Computed values

Within PET-MAD-S 1.6 (machine-learned potential), rhombohedral Ga7PAs4Sb2 (R3m) (on the lattice of In7PAs4Sb2) is found to have a bulk modulus B0 of 24 GPa.
Within PET-OMat-S (machine-learned potential), trigonal HfTi3MoS10 (P3m1) (remark: doubtful: it includes the strain energy of another functional's geometry) is found to have a formation energy from the elements of -1.16 eV/atom.
Within BLYP, Au2Pb (Fm-3m) (remark: doubtful: the cell is unstable against strain in DFT) is found to have an elastic stiffness constant C11 of 26.69 GPa, an elastic stiffness constant C12 of 45.18 GPa and an elastic stiffness constant C44 of -32.17 GPa.
orthorhombic CrB (Cmcm) (+1.5% shear strain between [001] and [100]) was studied in r2SCAN+rVV10, where its computed electronic band gap equals 0.00 eV. In experiments on unstrained CrB (orthorhombic, Bf type, Cmcm), the band gap is 0 eV (metallic, no gap).
Within vdW-DF-C09, monoclinic Pb4Ge7C5 (Pm) is found to have an electronic DOS in a window of about ±0.4 eV centered on the Fermi energy of 0.282 states/eV per atom.
orthorhombic Nb8Pt (Fmmm) was studied in r2SCAN+SOC, where its volume per atom equals 17.6 Å^3/atom.
Within DFT-HSE06, orthorhombic PbZn3SSe3 (Pmm2) (+1% uniaxial strain along [010]) is found to have a maximum distance from Zn to its first-shell neighbors of 2.698 angstrom.
Within DFT-HSE06, orthorhombic Bi2TeO6 (Cmce) is found to have a computed electronic band gap of 2.78 eV.
hexagonal Y3PdIn5 (P-62m) was studied in MACE-MPA-0 (machine-learned potential), where its bulk modulus B0 equals 61 GPa.
Within DFT-HSE06, tetragonal W2CoPtNi2 (P4mm) is found to have a total magnetic moment per atom of 0.47 μ_B/atom.
trigonal Rh3NiGa2 (P-3m1) (-1% uniaxial strain along [1-100]) was studied in PBEsol+DMFT, where its largest long-lived d-shell local moment in the paramagnetic state equals 0.585 μB, its largest instantaneous d-shell magnetic moment equals 1.189 μB and its quasi-particle mass in units of the bare band mass equals 1.836.
Cs2La2OSe3 (P3m1) was studied in DFT-PBEsol, where its formation energy from the elements equals -1.92 eV/atom.
trigonal Cr2PdSe6 (P-31m) (at 2 GPa) was studied in DFT (LDA), where its total magnetic moment per atom equals 0.50 μ_B/atom.
trigonal VTaSiC3 (P3m1) (-1% uniaxial strain along [1-100]) was studied in DFT-r2SCAN, where its computed electronic band gap equals 0.00 eV.
Within DFT-r2SCAN, rhombohedral CaZnAsH (R-3m) is found to have a reciprocal of the direction-averaged inverse hole effective mass of 0.243 mₑ.
Within DFT-HSE06, B2 TiPd (Pm-3m) (at 2.5 GPa) is found to have a volume per atom of 15.5 Å^3/atom. When TiPd (Pm-3m) at ambient pressure is measured, the volume is 16.08 Å³/atom (diffraction).